Simulation summary

[r2SCAN] Ti₂NSb (P6₃/mmc): computed band gap E_g = 0.00 eV
[r²SCAN+rVV10] NiZn₅ (Amm2): computed band gap E_g = 0.00 eV
[r2SCAN] Ba2Pd6GaAs (R-3m), (10-10) surface, 7.6 Å film: computed band gap E_g = 0.00 eV
[HSE06] V7Ge (I4/mmm), (100) surface, 6.3 Å film: computed band gap E_g = 0.00 eV
[HSE06] RbAgC₂ (P4/mmm): computed band gap E_g = 3.68 eV
[PBEsol] MoZn₃ (Pm3̄m): computed band gap E_g = 0.00 eV
[HSE12s] Fe5Co (P2/m) (remark: doubtful: the cell isn't fully relaxed): computed band gap E_g = 0.00 eV
[HSE12] Zr₄SiC₂P (P6̄m2): computed band gap E_g = 0.00 eV
[HSE06] CsHgFCl₂ (P2₁/m): computed band gap E_g = 3.96 eV
[HISS] (100)-oriented BaPtSi₃ surface (I4mm), 11.0 Å thick layer: computed band gap E_g = 0.00 eV; vs measured: bulk BaPtSi3 (I4mm): band gap 0 eV (a metal, no gap)
[MS0] MgZr₂In (P4/mmm): computed band gap E_g = 0.00 eV
[HSE03+SOC] (110)-oriented Sr₂MgAg surface (P4/mmm), 5.5 Å thick layer: computed band gap E_g = 0.00 eV
[HSE12s] SrAu2Ge2 (P4/nmm), (110) surface, 8.9 Å film: computed band gap E_g = 0.00 eV
[r²SCAN+D4] (112̄0)-oriented CaMg₅As₄ surface (P3̄m1), 6.4 Å thick layer: computed band gap E_g = 1.10 eV
[optB86b-vdW] (010)-oriented ordered Cs₀.₅K₀.₅C surface (Pnma), 11.7 Å thick layer: computed band gap E_g = 2.01 eV
[HSE06] (010)-oriented ScIn₂N₃ surface (Immm), 4.6 Å thick layer: computed band gap E_g = 1.47 eV
[BEEF-vdW] TaPt₅, slab cut parallel to the (110) plane, ~14 Å slab cut parallel to {311} of the cubic parent structure, with Pd occupying the outermost Pt sites: computed band gap E_g = 0.00 eV
[HSEsol] (100)-oriented Mo₂RuTe₄ surface (P1̄), 13.8 Å thick layer: computed band gap E_g = 0.61 eV
[mBEEF] Cr₂Pd₃Pt₅ (Pm) (remark: not the ground state): computed band gap E_g = 0.00 eV
[r2SCAN] (100)-oriented TaNb₂Mo₅ surface (I4/mmm), 4.5 Å thick layer: computed band gap E_g = 0.00 eV
[r2SCAN] (100)-oriented CrIr surface (Cmmm), 11.4 Å thick layer (remark: doubtful): computed band gap E_g = 0.00 eV
[HSE06] (010)-oriented Y₄AlCl₅ surface (C2/m), 3.7 Å thick layer: computed band gap E_g = 0.52 eV
[HSE06] (101̄1)-oriented Nb₆Ru₇ surface (R3̄m), 13.1 Å thick layer: computed band gap E_g = 0.00 eV
[r²SCAN-L] (001)-oriented NaCrF₆ surface (Fm3̄m), 8.1 Å thick layer: computed band gap E_g = 0.27 eV
[HSE12] Hf3Zr2SSe9 (Cm), sheet, 2 layers: computed band gap E_g = 1.44 eV
[PBEsol] TiPd (P4/mmm), (110) surface, 3.9 Å film: computed band gap E_g = 0.00 eV
[HSE12s] (110)-oriented FePd₂Zn surface (P4/mmm), 5.9 Å thick layer: computed band gap E_g = 0.00 eV
[r2SCAN] Ir3Zn7 (C2/m), (100) surface, 20.0 Å film: computed band gap E_g = 0.00 eV
[optB88-vdW] Ba₃Se₂Po (P3̄m1): computed band gap E_g = 1.54 eV
[PBEsol] Zr₂AsN, slab cut parallel to the (110) plane, film thickness ~8 Å, {100}-oriented with respect to the parent cubic axes: computed band gap E_g = 0.00 eV
[r2SCAN] Sn₂Te₂Se (R3̄m): computed band gap E_g = 0.00 eV
[HISS] (112̄0)-oriented Co₃Cu surface (R3̄m), 3.7 Å thick layer: computed band gap E_g = 0.00 eV